Computed values

manganese tungsten oxide (C2/m, #12) by r2SCAN+U => largest site-resolved magnetic moment 4.19 μ_B, spontaneous magnetization 0.00 T, energy of the lowest non-ferromagnetic order relative to the ferromagnetic state -3 meV per magnetic atom; vs measured: MnWO4 (wolframite, monoclinic P2/c): ordered moment = 4.5 μB (for Mn, 9 K, neutron diffraction)
WHg₃O₅ (P3m1, #156) by DFT-r2SCAN => formation energy per atom -1.16 eV atom⁻¹
Tm6MgSb2 (P-62m) by DFT-r2SCAN => volumetric mass density 8.64 g/cm³, E_compound − E_competing phases 76 meV/atom, DOS at the Fermi level 0.68 per eV per atom
V₃Mg₂BiO₁₂ (C2/c, #15) by r2SCAN+U => net spin moment 0.00 μB per atom
HfSc₂MgSe₆ (R3, #146) by DFT-r2SCAN => average volume per atom 24.1 Å³ per atom
MnIn2O4 (Imma) by r2SCAN+U => largest site-resolved magnetic moment 4.24 μ_B, spontaneous magnetization 0.00 T, magnitude of the spin polarisation P at the Fermi energy 0.00 %, energy of the lowest non-ferromagnetic order relative to the ferromagnetic state -14.1 meV per magnetic atom
Bi₂Sr₄Te (I-42d, #122) by r2SCANh => calculated band-gap energy 1.85 eV
AlCoTe (C2/m, #12) by r2SCAN+rVV10 => net spin moment 0.00 μB per atom
AgSi₂H₂Br (P2₁/m, #11) by DFT-HSE06 => calculated Eg (direct) 2.47 eV
Al₂Zn₃Sr (Pnma, #62) by DFT-r2SCAN => formation energy per atom -0.23 eV atom⁻¹
FeY₂SbO₇(031) surface (Imma, #74) by r2SCAN+U (remark: may be polar) => surface energy γ 1.30 J m⁻²
Li3Cu3Zn2Al6SeS13 (P1) by DFT-HSE06 => average volume per atom 19.5 Å³ per atom
silver(III) fluoride (P2₁/c, #14) by DFT-r2SCAN => average volume per atom 14.3 Å³ per atom
Cu₁₂Y₄Ba₈O₂₅ (Cmmm, #65) by DFT-r2SCAN => largest site-resolved magnetic moment 0.50 μ_B, spontaneous magnetization 0.00 T, magnitude of the spin polarisation P at the Fermi energy 0.00 %; vs measured: YBa2Cu3O6.25 (alloy, P4/mmm): ordered moment = 0.45 μB (single crystal, for Cu, in the basal plane, plane Cu2 site, saturation value, neutron diffraction)
Lu2Y2C3 (I-4) by r2SCAN+rVV10 => volumetric mass density 8.18 g/cm³, E_compound − E_competing phases 31 meV/atom, cohesion energy 6.32 eV atom⁻¹
AlGaNi₂Si (P3m1, #156), slab: large by DFT-r2SCAN => r²SCAN adsorption energy of H -0.34 eV, E_ads(H) − E_ads(CO) (r²SCAN) 0.90 eV
Sr3V2O8 (R-3c) by DFT-r2SCAN => average volume per atom 14.1 Å³ per atom; vs measured: Sr3V2O8 (R-3m): volume = 14.10 Å³/atom (diffraction)
Zr₆Ge₂Si₉P(010) surface (Cmcm, #63) by DFT-r2SCAN => r²SCAN adsorption energy of H -0.69 eV, r²SCAN adsorption energy of S -0.62 eV, difference in adsorption energies (H minus S) at the r²SCAN level -0.07 eV
Ti2ZnBi (I4/mmm) by DFT-r2SCAN => formation energy per atom -0.04 eV atom⁻¹
iron monoboride (R-3m, #166) by DFT-r2SCAN => formation energy per atom -0.06 eV atom⁻¹; vs measured: FeB (Pnma): formation enthalpy = -71.2 kJ/mol, or -0.369 eV/atom (powder, 298 K)
Ac₄TeS₅ (Cc, #9) by r2SCAN+rVV10 => compression modulus 58 GPa
caesium tetrafluoroaluminate (I4₁/a, #88) by DFT-r2SCAN => net spin moment 0.00 μB per atom
Mg₃Se₂S (Cc, #9) by r2SCAN+rVV10 => net spin moment 0.00 μB per atom
MnCaF₄ (P2₁/c, #14) by DFT-PBEsol => formation energy per atom -3.07 eV atom⁻¹